DFT (r2SCAN) predicts that AuThN [P4/nmm] has an average volume per atom of 20.3 Å^3/atom.

DFT (r2SCAN) gives CaBiH [P4/nmm, #129] an average volume per atom of 24.4 Å^3/atom.

DFT (r2SCAN) gives chromium diphosphide (CrP2) [C2/m, #12] an average volume per atom of 12.5 Å^3/atom.

r²SCAN+rVV10 gives NbSeBr [R3m, #160] an average volume per atom of 22.4 Å^3/atom.

DFT (r2SCAN) predicts that Dy3CuGeS7 [P63] has an average volume per atom of 20.3 Å^3/atom.

DFT (r2SCAN) predicts that LiMgIn2 [I-4m2, #119] has an average volume per atom of 21.8 Å^3/atom.

r²SCAN+rVV10 predicts that CsLaZnTe3 [Cmcm, #63] has an average volume per atom of 38.2 Å^3/atom. In experiments on CsLaZnTe3 (Cmcm), the volume is 37.97 Å³/atom (153 K, diffraction).

r²SCAN+rVV10 predicts that stannous selenide (SnSe) [I4mm, #107] has an average volume per atom of 27.0 Å^3/atom. In experiments on SnSe (Fm-3m), the volume is 27.27 Å³/atom (diffraction).

r²SCAN+rVV10 predicts that PdSi3P4 [I-42m, #121] has an average volume per atom of 18.1 Å^3/atom.

DFT (r2SCAN) gives ordered Ga0.5Al0.5Sb [P-4m2, #115] an average volume per atom of 29.2 Å^3/atom.

r²SCAN+rVV10 gives Rb6HgS4 [P6_3mc, #186] an average volume per atom of 33.2 Å^3/atom.

r²SCAN+rVV10 predicts that antimony sesquioxide (Sb2O3) [C2/m, #12] has an average volume per atom of 18.2 Å^3/atom. Measurements on Sb2O3 (Fd-3m) find a volume of 17.34 Å³/atom (diffraction).